compound, space group, system, theory, remark, result, measured
MoTa, #65, "(100) facet, 11.2-Å-thick slab", DFT-PBE, -, density of electronic states g(E) within roughly 0.2 eV on either side of the Fermi level 1.159 states/eV per atom, -
MoWSeTe3, #156, "neutral Te-site vacancy (VTe) (site 3 of 3), 24 atoms per supercell, pure elements as reference", rev-vdW-DF2, -, formation enthalpy 2.48 eV, -
NbSSe, #164, "sheet, 4 layers thick", PBE+D3(BJ), -, density of electronic states g(E) within roughly 0.2 eV on either side of the Fermi level 0.871 states/eV per atom, -
6H-SiC, P63mc, "P substituting for C (site 2 of 3), 1 in 24", WC, doubtful: it includes the strain energy of another functional's geometry, energy of substitution 2.46 eV, -
GeSi3, #160, "neutral Ge self-interstitial (Ge_i), biaxial ε_∥ = +1% in (0001) ({111} in cubic indices), 52 atoms/cell, Si-rich chemical potentials", PW91, doubtful: it includes the strain energy of another functional's geometry, formation enthalpy 3.73 eV, -
Mo3WS6Se2, #8, "Ta dopant on a Mo site (TaMo) (site 3 of 3), substitution level 1/6", PBE+D3(BJ), -, energy of substitution -0.38 eV, -
In6Se3Te2S, -, sheet, WC, doubtful, CBM depth below vacuum 3.95 eV, -
ScLuSi2O7, #5, "N dopant on an O site (NO) (site 4 of 4), substitution level 1/21", DFT (r2SCAN), -, lattice parameter a 6.631 Å; lattice parameter b 8.686 Å; c lattice constant 4.714 Å; d_avg (doped site to nearest atom) 1.704 Å; ΔV_atom/V_atom 0.887 %, -
CoLiF4, #14, "(010) facet, 7.2-Å-thick slab", DFT-PBE, not the ground state, net magnetic moment μ 0.56 μB/atom, -
IrMn2Mg, #40, "(100) facet, 4.5-Å-thick slab", DFT-PBE, not the ground state, net magnetic moment μ 2.15 μB/atom, -
ZnCuSrGe2, #119, "(100) facet, 8.5-Å-thick slab", DFT (LDA), doubtful, density of electronic states g(E) within roughly 0.2 eV on either side of the Fermi level 0.362 states/eV per atom, -
NiPd, #187, "(11-20) facet, 5.3-Å-thick slab", MACE-MPA-0 (machine-learned potential), -, surface formation energy 1.61 J/m^2, -
ZnCd2Te3, #44, "(010) facet, 13.5-Å-thick slab", PET-MAD-S 1.6+D3(BJ) (machine-learned potential), -, surface formation energy 0.41 J/m^2, -
WS2O, #123, -, DFT-PBEsol, -, density of electronic states g(E) within roughly 0.4 eV on either side of the Fermi level 0.306 states/eV per atom, -
SnMg3, #221, -, DFT (r2SCAN), doubtful, density of electronic states g(E) within roughly 0.4 eV on either side of the Fermi level 0.400 states/eV per atom, -
Fe3Mn, #187, "(11-20) facet, 6.1-Å-thick slab", DFT (LDA), doubtful: it includes the strain energy of another functional's geometry, surface formation energy 4.69 J/m^2, -
V2MgO6, #12, "(110) facet, 6.4-Å-thick slab", DFT (LDA), -, ionization energy 7.75 eV, -
Co4WTi, #187, -, DFT (LDA), -, density of electronic states g(E) within roughly 0.4 eV on either side of the Fermi level 1.506 states/eV per atom; spin polarisation of the electronic states near the Fermi level -4.54 %; largest local magnetic moment (spin contribution) 0.765 μ_B, -
TiPtSe4, P-3m1, "neutral Ti vacancy, 24-atom cell", rev-vdW-DF2, -, density of electronic states g(E) within roughly 0.4 eV on either side of the Fermi level 0.390 states/eV per atom, -
C, #227, "(111) facet, H-capped slab of thickness 6.2 Å", r²SCAN+D4, doubtful: it includes the strain energy of another functional's geometry, E_surf with the bulk solid and H2 molecules as reference states -0.796 J/m^2, -
PbFCl-type PrOCl, -, -, DFT-PBE, -, largest local magnetic moment (spin contribution) 1.909 μ_B, -
Al2InScN4, #6, "Ge dopant on a N site (GeN) (next to 3 Al and 1 In), substitution level 1/16", DFT-PBE, -, energy of substitution 4.20 eV, -
BiNaS2, #166, "(11-20) facet, 8.1-Å-thick slab", HSE06@PBE, -, computed VBM–CBM gap 2.54 eV, "BiNaS2 (alloy, Fm-3m): band gap = 1.4 eV (nanostructure, optical absorption)"
SrZn2Sb2, P-3m1, -, SevenNet-0 (machine-learned potential), -, E_f -0.49 eV per atom, -